BaCuSeF in P4/nmm
functional: HSE
length of lattice vector a: 4.235 Å
cell parameter along the c axis: 9.217 Å
measured: a = 4.239, c = 9.122 Å

cubic cobalt(II) oxide in Fm-3m
functional: r2SCAN+U
spin magnetic moment μ_S on the cobalt atom: 2.59 Bohr magnetons
measured: ordered moment = 3.8 μB (NaCl type, for Co, extrapolated to 0 K)

chromium tetraphosphide in C2/c
functional: GGA-PBE
magnetization M: 0.0 Bohr magnetons per atom

nickel phosphorus trisulfide in C2/m
functional: LAK
length of lattice vector a: 5.923 Å
lattice constant b: 10.260 Å
cell parameter along the c axis: 6.874 Å
lattice angle β: 106.98 degrees
measured: a = 5.811, b = 10.089, c = 6.628 Å (monoclinic layered, on the paper's own axes)

dicobalt boride in I4/mcm
functional: revPBE
length of lattice vector a: 4.976 Å
cell parameter along the c axis: 4.298 Å
measured: a = 5.006, c = 4.212 Å (tetragonal)

zirconium silicon sulfide in P4/nmm
functional: vdW-DF3-opt2
second-order elastic constant C33: 228 GPa
second-order elastic constant C44: 88.7 GPa
second-order elastic constant C66: 132 GPa

L10 NbIr
functional: r²SCAN
cell parameter along the c axis: 3.870 Å
measured: a = 2.848, c = 3.863 Å (diffraction)

FeSb2O4 in P4_2/mbc
functional: r2SCANh
calculated direct gap E_g^dir: 1.29 eV

alpha-manganese sulfate
functional: B3LYP
spin magnetic moment μ_S on the manganese atom: 4.23 Bohr magnetons
measured: ordered moment = 4.8 μB (for Mn, 4.2 K, neutron powder diffraction)

K4Nb2S11 in Pca2_1
functional: GGA-PBE
ΔH_f: -0.9 eV per atom

Mg4Nb2O9 in P-3c1
functional: r2SCAN+D4
average volume per atom: 11 Å^3/atom
measured: volume = 10.79 Å³/atom (diffraction)

dicalcium cuprate in Immm
functional: BEEF-vdW
remark: in its own antiferromagnetic order
magnetization M: 0.0 Bohr magnetons per atom

chalcostibite copper antimony disulfide
functional: DFT-LDA
length of lattice vector a: 5.960 Å
lattice constant b: 3.729 Å
cell parameter along the c axis: 14.015 Å
measured: a = 6.016, b = 3.797, c = 14.499 Å (powder XRD, on the paper's own axes)

gold(I) iodide in P4_2/ncm
functional: HSE
average volume per atom: 41 Å^3/atom
measured: volume = 32.48 Å³/atom (diffraction)

calcium metagermanate perovskite in Pnma
functional: RPBE
second-order elastic constant C33: 271 GPa
second-order elastic constant C44: 103 GPa
second-order elastic constant C66: 121 GPa

CsDyCdSe3 in Cmcm
functional: revTPSS
average volume per atom: 32 Å^3/atom
measured: volume = 31.00 Å³/atom (153 K, diffraction)